First-principles data

The (2 1 0) surface plane of Sr4Be3Si20 [Pm-3n] was studied in r²SCAN, where its surface energy σ equals 1.02 J/m2. Within r²SCAN, NiIr [R-3m] is found to have a calculated density of 16.37 g/cm3, a ΔE vs. competing phases of 42 meV atom⁻¹, an E_coh per atom of 5.87 eV per atom and a DOS(EF) of 1.08 per eV per atom. The (2 1 0) surface plane of LiCuTe [F-43m] was studied in r²SCAN+rVV10, where its surface energy σ equals 0.75 J/m2. Within HSE06, SnNbO3F [Pna21] is found to have a computed band gap of 3.98 eV. Al3C2N [Cm] was studied in r²SCAN, where its E_f equals -0.58 eV per atom. Within r²SCAN, Cs3PrN2 [C2/m] is found to have an E_f of -0.44 eV per atom. La2CuTiO6 [Pmc21] was studied in HSE06, where its computed band gap equals 2.33 eV. Within r²SCAN+U+rVV10, YNiO(PO4) [P21/c] is found to have a computed Eg (direct) of 4.19 eV. MnFeF6 [C2/c] was studied in r²SCAN+U, where its largest altermagnetic band splitting equals 0.30 eV, its average AM spin splitting equals 0.104 eV and its E(lowest non-altermagnetic order) − E(lowest altermagnetic order) equals 9.0 meV per magnetic atom. Within r²SCAN, CuI [P42/m] is found to have a volume per atom of 30.4 Å³/atom. Measurements on CuI (F-43m) find a volume of 27.74 Å³/atom (diffraction). Within r²SCAN, the (10-12) surface plane of TiTa2W2B4C3 [P-6m2] is found to have a surface energy σ of 3.43 J/m2. Within r²SCAN, TbFe2Al2B [P4/mmm] (remark: 4f moments left out) is found to have a magnetization M of 0.00 μB per atom. Within r²SCAN+rVV10, Co2BPSe6 [P-1] is found to have a volume per atom of 18.8 Å³/atom. Within r²SCAN+rVV10, Cu13Sb10 [P-3] (no spin) is found to have a volume per atom of 20.0 Å³/atom. Within r²SCAN, Sr5CaRu3H18 [Imm2] is found to have a calculated density of 4.15 g/cm3, a ΔE vs. competing phases of 5 meV atom⁻¹ and an E_coh per atom of 3.36 eV per atom. Within r²SCAN, the (30-31) surface of δ-MoN [P63mc] is found to have a surface energy σ of 2.48 J/m2.